First-principles data

crystal	space group	case	functional	volume [Å³ per atom]	experiment
W₂Re₂S₄TeSe₃	#6	P = 0.5 GPa	PBE+D3(BJ)	19	-
YAuO₂	#194	(0001) in-plane biaxial strain of +1.5%	MACE-MPA-0 (machine-learned potential)	17	-
In₄GaSb₂As₃	#160	-	DFT-PBE	31	-
Ru₃Ir	#25	-	vdW-DF2	15	-
Li2TaNbO6	R-3	+1% biaxial strain in the (0001) plane	DFT-PBEsol	11	-
ordered InSb₀.₆As₀.₄	#119	(001) in-plane biaxial strain of -1.5%	vdW-DF2	37	-
AgAl	#59	-	PET-MAD-S 1.6 (machine-learned potential)	16	AgAl (R-3m): volume = 17.18 Å³/atom (diffraction)
Y2Sc3Al2N7	R3m	-	PET-OMAD-S+D3(BJ) (machine-learned potential)	11	-
ordered Sn₀.₃Si₀.₇	#160	-	MACE-MPA-0 (machine-learned potential)	25	-
Sc₂GeSnO₇	#8	-	DFT-PBE	14	-
ordered Si₂.₅Ge₀.₅Sb₄	#6	+2% [100] uniaxial strain	DFT-PBEsol	32	-
Sr₂TiNbO₆	#123	(001) in-plane biaxial strain of -2%	PET-OMat-S (machine-learned potential)	13	-